{"formula": "B33 ZrNi", "sg": "Cmcm", "lab value": "volume 16.65 Å³/atom (diffraction)", "xc": "r2SCAN", "cell volume per atom [A^3/atom]": 16.5}
{"formula": "Ga3AlP4", "sg": "P3m1", "case": "-1% uniaxial strain along [0001]", "xc": "PBEsol", "cell volume per atom [A^3/atom]": 20.0}
{"formula": "orthorhombic Al₃GaP₂As₂", "sg": "No. 42", "xc": "RPBE", "cell volume per atom [A^3/atom]": 22.8}
{"formula": "TaNb3P4", "sg": "P1", "case": "C2 order", "xc": "PET-OMat-S (machine-learned potential)", "cell volume per atom [A^3/atom]": 16.1}
{"formula": "cubic BaSrNb₂O₆", "sg": "No. 225", "xc": "PBEsol", "cell volume per atom [A^3/atom]": 13.2}
{"formula": "monoclinic InGa₅P₃Sb₃", "sg": "No. 8", "xc": "PET-OMat-S (machine-learned potential)", "cell volume per atom [A^3/atom]": 26.1}
{"formula": "GeIn2S2Te2", "sg": "I-4m2", "xc": "r2SCAN", "cell volume per atom [A^3/atom]": 26.6}
{"formula": "TiNiSi4", "sg": "R-3m", "xc": "MACE-MPA-0 (machine-learned potential)", "cell volume per atom [A^3/atom]": 14.8}
{"formula": "monoclinic Si₃Ge₃N₈", "sg": "No. 6", "case": "+1.2% biaxial strain in the (001) plane", "xc": "PET-OMat-S (machine-learned potential)", "cell volume per atom [A^3/atom]": 11.8}
{"formula": "tetragonal WGe₂ (tungsten digermanide)", "sg": "No. 139", "case": "at 3 GPa", "xc": "r2SCAN", "cell volume per atom [A^3/atom]": 14.8}
{"formula": "hexagonal SiGe", "sg": "No. 187", "xc": "GFN1-xTB (tight binding)", "cell volume per atom [A^3/atom]": 23.2}
{"formula": "tetragonal CaSi₂ (calcium disilicide)", "sg": "No. 139", "lab value": "CaSi2 (P-3m1): volume 22.25 Å³/atom (diffraction)", "xc": "r2SCAN", "cell volume per atom [A^3/atom]": 19.9}
{"formula": "Ga5AlSb6", "sg": "P31m", "xc": "LDA", "cell volume per atom [A^3/atom]": 27.9}
{"formula": "Mo4S2Se3Te3", "sg": "Pm", "case": "+0.75% uniaxial strain along [100]", "xc": "PBE+D3(BJ)", "cell volume per atom [A^3/atom]": 21.0}
{"formula": "Ba3HfTi2O9", "sg": "Amm2", "case": "+2% uniaxial strain along [001]", "xc": "PBE", "cell volume per atom [A^3/atom]": 13.9}
{"formula": "tetragonal MoNb", "sg": "No. 123", "xc": "LDA", "cell volume per atom [A^3/atom]": 16.4}